DFT results

fluorinated monoclinic HfO2(001), with 7.6 bridging F per nm², after adsorbing 7.6 HF per nm² (1.05 nm² cell) was studied in r2SCAN+rVV10 (remark: a rebuilt layer, which a real surface needn't reach; from a provisional projection; the starting surface has a lower form), where its mean H-O ICOHP for added H bonded to 1 O equals -9.24 eV and its average H–O ICOBI of added H atoms coordinated to 1 O equals 0.75.
Within binary-encounter-Bethe (BEB) theory on Hartree-Fock orbitals with an ωB97M-V threshold, gaseous CHF=CH (name: 2-fluorovinyl radical) is found to have a maximum of the total ionization cross section σ<sub>ion</sub>(E) for electron collisions of 4.96 Å².
Within r2SCAN+rVV10, free-standing h-BN monolayer with one hexagonal ring removed and its 6 rim atoms each terminated with one H, plus one Hf adatom (remark: this method missed its lab check; a lower state that displaces an atom of the sheet isn't counted) is found to have an adsorption energy at the most stable site, relative to the isolated atom (positive = bound) of 1.22 eV, an energy relative to bulk Hf at its deepest site of 5.47 eV and an energy at the global minimum site vs. adatom on the pristine sheet of -0.35 eV.
Within r2SCAN with HSE06 band edges + a hydrogenic model with r2SCAN's band mass, an As interstitial (As<sub>i</sub>) in bixbyite In<sub>2</sub>O<sub>3</sub> (Ia-3) (in the growth that favours it most, with chemical potentials relative to the elements of 0 eV for As) (remark: a lower state may be missing; not checked against measurements) is found to have a ΔE<sub>f</sub>(q = +2) with the Fermi energy at the VBM of -0.88 eV, a ΔE<sub>f</sub>(q = +1) with the Fermi energy at the VBM of 1.62 eV and a ΔE<sub>f</sub>(q = 0) with the Fermi energy at the VBM of 4.20 eV.
polar orthorhombic HfO<sub>2</sub> (space group 29) with cation-site Pr at 6.25% and compensating O vacancies on 1.56% of the O sublattice (stress-free, one quasi-random Hf30Pr2O63 cell) was studied in r2SCAN+rVV10, where its V/N<sub>cation</sub> equals 33.71 Å³ and its average anion off-centering along the polar direction, relative to the fluorite sites equals 0.277 Å.
One HCl molecule in SiO<sub>2</sub> (amorphous, Si:OH = 6:1, model formula Si<sub>36</sub>O<sub>75</sub>H<sub>6</sub>) (at one cell's lowest site, centred 2.49 Å from the nearest atom of the undisturbed glass, closest contact H to O 1.69 Å) was studied in rev-vdW-DF2 on r2SCAN+rVV10 geometries (remark: not checked against measurements; the glass is a bond-switching model), where its dissolution energy (referenced to the free gas, negative if favorable) equals -0.46 eV.
Within PBEsol on r2SCAN+rVV10 geometries, a rutile (001) TiO<sub>2</sub>/SiO<sub>2</sub> SL (1 and 3 cation planes in turn, stress-free, space group Cmmm, the ideal rutile cell's axes a ≤ b) (remark: this method missed its lab check) is found to have an optical relative permittivity parallel to a of 4.38, a high-frequency relative permittivity ε<sub>∞</sub> in the b direction of 4.38 and an ε^∞_cc of 4.93.
Ni replacing Al at an asymmetric grain boundary of CsCl-type NiAl (Σ = 75, boundary planes (3 -4 0) and (2 -11 10), misorientation angle 52.2°) (lowest arrangement found, 6.5 antisite atoms per nm²) was studied in r2SCAN (remark: not checked against measurements; a lower structure may exist; may depend on the cell's size), where its average segregation energy per antisite atom relative to a substitutional site in bulk NiAl (negative if bound) equals -0.49 eV.
Within r2SCAN ΔSCF on r2SCAN+rVV10 geometries, an N atom (bonded to 2 C and Hf; one of 2 alike) of intact adsorbed Hf(NMe2)4 on (2×2)-O_hcp/Ru(0001) at θ_O = 0.25 (coverage 0.99 per nm²) (remark: not checked against measurements) is found to have a N 1s CLS (reference: N bonded to 2 C and Hf in gaseous Hf(NMe2)4, adsorbate-free surface WF added) of -0.15 eV, an initial-state contribution to the N 1s core-level shift relative to N bonded to 2 C and Hf in gas-phase Hf(NMe2)4, with the work function of the adsorbate-free surface added of 1.50 eV and a final-state (screening) part of the N 1s shift (relative to N bonded to 2 C and Hf in gaseous Hf(NMe2)4, after adding the adsorbate-free surface's work function) of -1.65 eV.
Within r2SCAN-D4//PBE0-D3(BJ), the gas-phase reaction [Sb(OtBu)3]2 → 2 Sb(OtBu)3 (remark: not checked against measurements; the dimer is a loose pair) is found to have a dissociation enthalpy at 298 K of 33.2 kJ mol⁻¹.
water-induced Si–N bond scission in aqueous Si(CH<sub>3</sub>)<sub>2</sub>(NH<sub>2</sub>)-NHSiH<sub>3</sub> (a molecular model of SiCN) (3 further explicit waters, in pure water, direct path with no adduct) was studied in r2SCAN-D4/SMD//B3LYP-D4 (remark: this method missed its lab check), where its Gibbs free energy of the reactant complex relative to the separated reactants at 25 °C equals 12.3 kJ mol⁻¹, its ΔG(separated reactants → TS, 25 °C) for concerted Si–O formation, Si–N cleavage and H transfer equals 110.3 kJ mol⁻¹ and its ΔG<sub>PC</sub> relative to isolated reactants (T = 25 °C) equals -23.1 kJ mol⁻¹.
the aqueous equilibrium [MoO3(OH)]⁻ + C2H2O4 ⇌ [MoO2(C2O4)(OH)(H2O)]⁻ (ligand, in any protonation state: oxalate) was studied in r2SCAN-D4/SMD//B3LYP-D4 with no outer waters (remark: not checked against measurements, and ωB97M-V/SMD's mean absolute error on binding constants is 8.1 log units), where its common logarithm of the reaction equilibrium constant at 25 °C equals 7.7.
SiGe:Sb (F-43m, N_Sb = 7.3×10²⁰ cm⁻³, 3.12% of Ge sites) (ordered alloy, periodic array of neutral dopants, at the undoped r2SCAN lattice) was studied in r2SCAN (remark: the same calculation in HSE06 missed its lab check), where its [m<sub>opt</sub>(SOC) − m<sub>opt</sub>(no SOC)]/m<sub>opt</sub>(no SOC) for the rigid-band pristine host with the same number of electrons equals 0.0 %.
Within ωB97X-D3(BJ), gaseous ScH3⁺ (doublet, rearranged, cation of: scandium trihydride) is found to have a mode 1 harmonic frequency (6 modes sorted low to high) of 225 cm-1, a mode 2 harmonic frequency (6 modes sorted low to high) of 345 cm-1, a mode 3 harmonic frequency (6 modes sorted low to high) of 531 cm-1, a mode 4 harmonic frequency (6 modes sorted low to high) of 892 cm-1, a mode 5 harmonic frequency (6 modes sorted low to high) of 1696 cm-1 and a mode 6 harmonic frequency (6 modes sorted low to high) of 4105 cm-1.
Within rev-vdW-DF2 with HSE06 band edges, N incorporated on the O sublattice (N<sub>O</sub>) in romarchite (SnO) (with the pure elements as reservoirs) (remark: an unsure finite-size correction; not checked against measurements) is found to have a defect formation energy at mid-gap of 3.28 eV and a lowest-formation-energy charge state at midgap of -1 e.
the gas-phase ion-pair formation e⁻ + Ge(OEt)2 → Ge(OEt)⁺ + OEt⁻ + e⁻ was studied in ωB97M-V//ωB97X-D3(BJ) (remark: not checked against measurements), where its thermochemical threshold E<sub>th</sub>(0 K) equals 8.65 eV.
The reaction 1/2 H2(g) → H(surface) on Si(100) slab with H surface coverage of 8.5 atoms per square nanometre, built from the bare p(2×2) surface with buckled dimers (1.18 nm² cell) was studied in RPBE//r2SCAN+rVV10 (remark: r2SCAN+rVV10 missed its lab check on metals; a rebuilt layer, which a real surface needn't reach), where its average reaction energy from zero to this coverage equals -0.69 eV and its avg. reaction energy, initial coverage 6.8 nm⁻², final coverage as stated equals 0.04 eV.
Within LAK + Boltzmann transport, Al-terminated θ-CuAl2(110) with 8.0 N atoms per nm², deposited at random and annealed (mean of 2 samples, cut with its top layer 1.35 Å above the next (Al) layer, termination variant 1, 163 Å² surface cell) (remark: the same calculation in r2SCAN missed its lab check on pure metals) is found to have a complement of the specularity parameter, 1 - p (0 for specular scattering) of 0.911, a current-direction-averaged slope of film resistivity versus inverse thickness per surface, thick-film limit of 12.24 μΩ cm nm, a surface-scattering contribution to the resistivity–thickness product per surface, thick-film limit, current along [001] of 11.46 μΩ cm nm and a surface-scattering contribution to the resistivity–thickness product per surface, thick-film limit, current along [1-10] of 13.03 μΩ cm nm.
Within r2SCAN + defect scattering theory, a vacant Cu site (Va<sub>Cu</sub>) in monoclinic CuAl (C2/m) (the 2a Cu site, cell with β = 125°) (remark: not checked against measurements) is found to have a Δρ<sub>0</sub>,avg/c in the dilute limit of 3.73 μΩ cm per at.%, an a-axis residual resistivity per atomic percent in the dilute limit of 4.63 μΩ cm per at.%, a Δρ<sub>0</sub>,b/c in the dilute limit of 3.51 μΩ cm per at.% and a specific residual resistivity along the c axis (dilute limit) of 3.25 μΩ cm per at.%.
Ru4Si3 (Pnma) was studied in r2SCAN+rVV10//rev-vdW-DF2 (remark: not checked against measurements), where its free energy of formation at 200 °C from harmonic phonons equals -0.572 eV atom⁻¹, its free energy of formation at 300 °C from harmonic phonons equals -0.574 eV atom⁻¹ and its free energy of formation at 400 °C from harmonic phonons equals -0.576 eV atom⁻¹.
Within r2SCAN+rVV10, the band of the twist of NH2 bonded to Hf and Si (mixed with the rock of NH2 bonded to Hf and Si; one mode per cell) at the reacting site after the step N-H* + Hf(NEtMe)4 → N-Hf(NEtMe)3* + HNEtMe on α-cristobalite SiO2(101) with 4.9 NH2 per nm² (1.6 nm² cell) (remark: one of several forms of this termination; the product may have lower forms) is found to have a proportion of the band due to the named motion of 63 %.
Within r2SCAN+rVV10, polar orthorhombic HfO<sub>2</sub> (space group 29) with cation-site Be at 3.12% and compensating O vacancies on 1.56% of the O sublattice ((001) film at +2% biaxial strain, one quasi-random Hf31BeO63 cell, single domain, axis 1 the long one and 3 along the polarization as counted from fluorite) is found to have a frozen-ion piezoelectric stress coefficient e33 of 0.54 C/m², an e33^int of -2.86 C/m² and a clamped-ion elastic stiffness C33 of 429 GPa.
Within CCSD(T)//PBE0-D3(BJ), the gas-phase reaction SeCl(NiPr2) → SeCl + NiPr2 (remark: not checked against measurements) is found to have an enthalpy of bond dissociation at 298 K of 232.0 kJ mol⁻¹.
Within r2SCAN, an O atom (bonded to 2 In and 1 Ga; to 3 In and 1 Ga without the defect; 2.47 Å from the defect) at an O vacancy (charge +2; the missing O was bonded to 2 In and 1 Zn; nearest metals In at 2.5 Å, In at 2.5 Å, Zn at 2.6 Å, Ga at 2.7 Å and Ga at 3.4 Å) in amorphous indium gallium zinc oxide with an atomic ratio of In:Ga:Zn = 2:1:1 (remark: such values missed their lab check; a learned potential made the glass) is found to have a nuclear quadrupole coupling constant C_Q of ¹⁷O of 4.43 MHz and an asymmetry η<sub>Q</sub> of the quadrupole coupling tensor of 0.29.
F-covered C54-TiSi<sub>2</sub>(111) surface with Si termination (atomic F adlayer) (1.36 nm² cell) was studied in RPBE//rev-vdW-DF2 (remark: not checked against measurements; the surface itself rearranges; may be far too high, as forms that rebuild the surface were set aside), where its adlayer formation energy per adsorbate at 15.4/nm², with gas-phase F<sub>2</sub> as the reference state equals -3.58 eV and its adlayer formation energy per adsorbate at 17.6/nm², with gas-phase F<sub>2</sub> as the reference state equals -3.55 eV.
Within r2SCAN, a complex of a N antisite on the O site and an O antisite on the N site (N<sub>O</sub>–O<sub>N</sub>) in sinoite (Si<sub>2</sub>N<sub>2</sub>O) (charge 0) is found to have an O Bader charge (one atom, 2.6 Å from the defect center) of -1.64 e, a Si Bader charge (one atom, 2.7 Å from the defect center) of 3.09 e, a N Bader charge (one atom, 2.8 Å from the defect center) of -2.30 e, a Si Bader charge (one atom, 3.0 Å from the defect center) of 3.14 e, a N Bader charge (one atom, 3.2 Å from the defect center) of -2.31 e and a N Bader charge (one atom, 3.5 Å from the defect center) of -2.30 e.
the gas-phase dissociative ionization e⁻ + CH2=CHCN → CH2CCN + H⁺ + 2 e⁻ (parent molecule: acrylonitrile) was studied in PBE0-D3(BJ)//ωB97X-D3(BJ), where its thermochemical threshold E<sub>th</sub>(0 K) equals 17.90 eV.
L12 MgAg<sub>3</sub> was studied in PBEsol, where its unit-cell parameter a equals 4.079 Å. When MgAg3 (Pm-3m) is measured, a = 4.109 Å (diffraction).
Within RPBE, H at the Σ13 (510)[001] symmetric tilt grain boundary in fcc Cu (one solute atom per 0.98 nm²) (remark: only its sign in r2SCAN was checked against measurements) is found to have a change in Griffith work of interfacial separation per solute atom (Rice-Wang, negative if embrittling), solute at the energetically preferred site on either fracture surface of -0.35 eV.
monoclinic ZrO<sub>2</sub>, space group P21/c, with Ca on 3.12% and Ta on 6.25% of cation sites (stress-free, one quasi-random Zr29Ta2CaO64 cell) was studied in r2SCAN, where its average low-frequency dielectric constant at constant strain equals 20.5, its lowest principal static dielectric constant at constant strain equals 16.7, its intermediate principal component of the static permittivity tensor (clamped) equals 21.6 and its largest principal static relative permittivity ε^S equals 23.4.
CH<sub>3</sub>C(C)(CH<sub>2</sub>)NH<sub>2</sub>* on Co(0001) was studied in RPBE//rev-vdW-DF2 (remark: the same calculation in rev-vdW-DF2 missed its lab check), where its E<sub>form</sub> (ref. CH<sub>4</sub>(g), NH<sub>3</sub>(g), H<sub>2</sub>(g)) equals 5.69 eV.
bcc W(100) under a monolayer of hexagonal BN (161 Å² surface cell) was studied in r2SCAN (remark: not checked against measurements; the bare face reconstructs in this cell), where its k∥-conserving fraction of electron reflection equals 0.70 and its interband reflection probability of electrons equals 0.41.